First-principles data

## Ti₃Se₄Te₂ [P6̄m2]
rev-vdW-DF2 results
volume per atom: 24.0 Å³ per atom

## RbGeO [I4/mmm]
r2SCAN results
volume per atom: 26.5 Å³ per atom

## Pt₂Cu₂Mn [R3̄m]
r2SCAN results
remark: not the ground state
D(E) averaged from about 0.2 eV below to about 0.2 eV above EF: 0.562 states/eV per atom
spin polarization near the Fermi level: -25.62 %
VRH shear modulus G: 69.45 GPa
isotropic Young's modulus in the Voigt–Reuss–Hill (VRH) scheme: 185.0 GPa
C11: 308.6 GPa
C12: 134.6 GPa

## Y₃Zn₂Ga [P3̄m1]
HSEsol results
remark: without LO-TO splitting
highest Γ-point phonon frequency: 176 cm-1

## W2V2S5Te3 [Pm], -0.75% biaxial strain in the (100) plane
r²SCAN+D3(BJ) results
D(E) averaged from about 0.4 eV below to about 0.4 eV above EF: 0.504 states/eV per atom
E_strained − E_unstrained: 0.891 meV/atom
mean in-plane stress σ∥ (positive = tensile): -0.796 GPa

## BaScSiF [P4/nmm]
PET-MAD-S 1.6 (machine-learned potential) results
volume per atom: 25.5 Å³ per atom

## Cu3AgNb4O12 [P1], at 5 GPa
TASK results
theoretical min. direct gap: 0.934 eV

## MgIrAgIn [P-42m]
r2SCAN results
D(E) averaged from about 0.4 eV below to about 0.4 eV above EF: 0.334 states/eV per atom

## NaGaTe₂ [P4̄m2], constrained to the AgGaTe₂ lattice
r2SCAN results
median photon energy hν for optical transitions: 4.879 eV

## C₄H₁₂CuN₂O₄ [P2₁/c], external pressure of 1 GPa
r²SCAN+D3(BJ) results
maximum local spin moment: 0.648 μB

## ordered BeS₀.₅Se₀.₅ [I4̄2d], -2% biaxial strain parallel to (100)
DD-RSH-CAM results
theoretical min. direct gap: 3.893 eV

## Mo₄AlRuN₂ [P6̄m2]
r2SCAN results
volume per atom: 12.6 Å³ per atom

## RbMgBiCl₆ [P312]
AK13 results
remark: doubtful
effective mass of electrons: 5.53 m0

## SmAu₂Ge₂ [I4/mmm]
WC results
theoretical energy gap: 0.00 eV

## NbRh₂Zn [I4/mmm], [001], [110] shear strain component = +1.8%
r2SCAN results
mean NN distance: 2.671 Å
shortest Rh nearest-neighbour distance: 2.671 Å
longest Rh–neighbour distance in the first coordination sphere: 2.890 Å

## TaNbS [P4mm]
vdW-DF-cx results
volume per atom: 16.7 Å³ per atom

## C₅H₈O₃S₂ [P2₁/c]
rVV10 results
remark: doubtful
harmonic average of the effective mass of holes over crystal directions: 3.808 m0

## HfNb₃Mo₂Ge₄ [Amm2]
OFR2 results
remark: doubtful: it includes the strain energy of another functional's geometry
ΔHf: -0.38 eV atom⁻¹

## TaCo2 [Fd-3m], +0.75% biaxial strain in the (001) plane
HISS results
D(E) averaged from about 0.2 eV below to about 0.2 eV above EF: 0.645 states/eV per atom
spin polarization near the Fermi level: -7.40 %
maximum local spin moment: 1.807 μB

## ordered SrHf₀.₅Ti₀.₅O₃ [P4/mmm]
GW (G0W0@r²SCAN) results
strong-absorption onset (α = 10 μm⁻¹): 4.941 eV
reflectance (589 nm): 12.25 %
n(589 nm): 2.077
extinction coefficient at 589 nm: 0.000
n(193 nm): 1.864
extinction coefficient at 193 nm: 0.858

## CrGa₃ [I4/mmm], constrained to the CrAl₃ lattice
PBEsol results
D(E) averaged from about 0.2 eV below to about 0.2 eV above EF: 0.412 states/eV per atom
spin polarization near the Fermi level: 22.25 %
maximum local spin moment: 2.287 μB

## CuMo₈ [I4/mmm], under uniaxial strain of +0.5% in the [110] direction
HSE06 results
theoretical energy gap: 0.00 eV

## ordered Mg₀.₅Zn₀.₅O [I4̄2d], +1.5% biaxial strain parallel to (001)
GW (G0W0@PBE) results
theoretical min. direct gap: 3.717 eV
expt.: Mg0.5Zn0.5O (alloy, P63mc): band gap 4.5 eV (film)

## Zn₄AtI₇ [Cm]
r²SCAN+rVV10 results
crystallographic density Dx: 5.849 g cm⁻³
mean NN distance: 2.841 Å
lattice constant a: 28.07 Å
length of lattice vector b: 4.054 Å
lattice parameter c: 7.006 Å
β angle of the conventional unit cell: 104.4 deg